crystal	space group	system	functional	V/N [Å³/atom]	lab value
tetragonal Zr5Ni2Pd	P-4m2	-	r²SCAN	18.3	-
cubic Cu3P	Pm-3m	-	HSE06	21.4	Cu3P (P63cm): volume 12.48 Å³/atom (diffraction)
trigonal RhCu5	P-3m1	-	r²SCAN	12.0	-
trigonal PbMn2F6	P-31m	alternating spin-up and spin-down (11-20) planes	PBEsol	15.3	-